Simulation summary

DSH+SOC gives rhombohedral Ga6InP7 (R3m) ((0001)-plane biaxial strain: -2%) a calculated lowest direct bandgap of 2.218 eV.
GGA-PBEsol gives tetragonal InNiMg (I4mm) a DOS within ~0.2 eV of E_F of 0.391 states/eV per atom, a ⟨v_F⟩ of 6.401 10⁵ m/s, a G_H of 34.47 GPa, a modulus of elasticity (Hill average) of 90.21 GPa, an elastic modulus C11 of 116.5 GPa and an elastic modulus C12 of 78.81 GPa.
GGA-PBEsol predicts that rhombohedral Ni3CoTe8 (R-3) has a bulk modulus K of 97 GPa.
r²SCAN gives TiV2MoO6 (R3) (+1.2% biaxial strain in the (11-20) plane) (remark: doubtful: the gap is so narrow that the bands may be crossed or inverted) a calculated band gap of 0.0 eV.
PET-OMAD-S (machine-learned potential) gives Zr3WSi2 (Fmm2) (remark: without LO-TO splitting) a top zone-centre optical mode of 374 1/cm.
GGA-PBEsol gives cubic FeAlSr6O2 (Fm-3m) an average volume per atom of 26 Å3/atom.
AM05 gives tetragonal Al2GaScN4 (P-42m) a conduction-band effective mass of 0.30 mₑ.
HSE predicts that tetragonal RhW4 (I4/m) has a ΔE_f of 0.2 eV/atom.
optB88-vdW gives cubic perovskite SrFeO3 (Pm-3m) an average volume per atom of 11 Å3/atom.
optB88-vdW gives monoclinic Cd4SSe2Te (Cm) (remark: doubtful: it includes the strain energy of another functional's geometry) a ΔE_f of -0.6 eV/atom.
GGA-PBEsol gives cubic Ag3AsO4 (P-43n) an average volume per atom of 14 Å3/atom. Experimentally, it has a volume of 14.31 Å³/atom (diffraction).
PET-OMat-S (machine-learned potential) predicts that Sc3NiGa2Al3 (P-62m) has a bulk modulus K of 93 GPa.
r²SCAN gives tetragonal Ru3Ta2Ti (P4/mmm) a cell length a of 3.067 angstrom, a lattice constant c of 9.735 angstrom, a calculated density of 12.93 g/cc and an avg. NN distance r_NN of 2.694 angstrom.
r²SCAN predicts that trigonal Ga3N2As (P3m1) ((10-10)-plane biaxial strain: +1%) has a wavenumber of the lowest-lying optical phonon at the Brillouin zone centre (negative if imaginary) of 47.87 1/cm.
r2SCAN+D3(BJ)+SOC predicts that trigonal Ga2Cu2CaSr (P-3m1) has a ΔE_f of -0.3 eV/atom.
GGA-PBEsol gives trigonal Co2ZrP2 (P-3m1) (uniaxial [11-20] strain of +3%) an average volume per atom of 14 Å3/atom.
WC gives tetragonal Cu2BaP2 (I4/mmm) a calculated band gap of 0.0 eV.
r²SCAN predicts that Na2CdSnSe4 (I-4) has a directionally averaged hole effective mass (harmonic mean) of 0.578 mₑ.
GGA-PBEsol gives rhombohedral AlB6N4P3 (R3m) ((0001)-plane biaxial strain: -1.5%) a calculated band gap of 0.0 eV.
MACE-MPA-0+D3(BJ) (machine-learned potential) gives orthorhombic CN (Pnnm) (uniaxial [010] strain of +0.5%) (remark: without LO-TO splitting) a top zone-centre optical mode of 1175 1/cm. Measurements on unstrained CN (Pbca) find a highest zone-centre phonon of 2340 cm⁻¹ (20 K, Raman spectroscopy).
HSE gives orthorhombic AgZr2 (Immm) a calculated band gap of 0.0 eV.
PET-MAD-S 1.6 (machine-learned potential) gives B2PAs (P-4m2) (-1.2% uniaxial strain along [100]) a ΔE vs. the undeformed cell of 1.702 meV/atom and an applied uniaxial stress (σ > 0 for tension) of -3.865 GPa.
HSE gives Tl3VO4 (Imm2) (+0.75% uniaxial strain along [100]) a calculated band gap of 3.4 eV.
rVV10 gives GaSb3STe5 (R3m) an average volume per atom of 31 Å3/atom.